Q: What does DFT-PBEsol give for PW (space group P-6m2) (+1.5% biaxial strain in the (0001) plane)?
A: The unit-cell parameter a is 3.261 Å, the unit-cell parameter c is 3.163 Å, the volumetric mass density is 12.25 g/cc, the avg. NN distance rNN is 2.459 Å, the min. P–1NN distance is 2.459 Å and the longest P–neighbour distance in the first coordination sphere is 2.459 Å.
In the lab, unstrained PW (Pnma) shows a density of 12.4 g/cm³.

Task: estimate the DFT-PBE result for KFe6Au4 (space group Fddd).
Answer: unit-cell parameter a 7.628 Å, cell length b 9.769 Å and unit-cell parameter c 21.10 Å

Q: What does DFT-PBE give for SSn5Te4 (space group I4/mmm) (at 1.5 GPa)?
A: The unit-cell parameter a is 4.420 Å, the unit-cell parameter c is 31.11 Å, the volumetric mass density is 6.210 g/cc, the avg. NN distance rNN is 3.040 Å and the Sn-site bond length averaged over the 6 nearest neighbours is 3.124 Å.

Task: estimate the DFT-PBEsol result for 2H delafossite CuInO2 (+2% uniaxial strain along [0001]).
Answer: unit-cell parameter a 3.284 Å, unit-cell parameter c 11.77 Å, volumetric mass density 6.358 g/cc, avg. NN distance rNN 1.931 Å, min. O–1NN distance 1.845 Å and longest O–neighbour distance in the first coordination sphere 1.845 Å

Q: What does DFT-PBEsol give for Cl6NbTi (space group Fm-3m) (at 4 GPa)?
A: The unit-cell parameter a is 9.336 Å, the volumetric mass density is 2.885 g/cc, the avg. NN distance rNN is 2.320 Å, the min. Cl–1NN distance is 2.315 Å, the longest Cl–neighbour distance in the first coordination sphere is 2.353 Å and the dilatation ΔV/V is -5.744 %.

Task: estimate the DFT-PBE result for Bi2RuFeO6 (space group R3).
Answer: unit-cell parameter a 5.664 Å, unit-cell parameter c 13.84 Å, volumetric mass density 8.691 g/cc, avg. NN distance rNN 2.087 Å, min. Fe–1NN distance 1.981 Å and longest Fe–neighbour distance in the first coordination sphere 2.180 Å

Task: estimate the DFT-PBEsol result for Pb2SSe (space group P2/m) (+2% biaxial strain in the (010) plane).
Answer: unit-cell parameter a 7.497 Å, cell length b 4.182 Å, unit-cell parameter c 10.60 Å, volumetric mass density 7.875 g/cc, avg. NN distance rNN 2.994 Å and min. Se–1NN distance 3.033 Å

Task: estimate the DFT-PBEsol result for baddeleyite-type HfO2 (-1% biaxial strain in the (010) plane).
Answer: unit-cell parameter a 5.048 Å, cell length b 5.214 Å, unit-cell parameter c 5.213 Å, volumetric mass density 10.34 g/cc, avg. NN distance rNN 2.068 Å and min. O–1NN distance 2.037 Å
As measured, HfO2 (P21/c) has a = 5.117, b = 5.175, c = 5.291 Å (on the paper's own axes). As measured, unstrained HfO2 (monoclinic, P21/c) has a density of 10.3 g/cm³ (powder).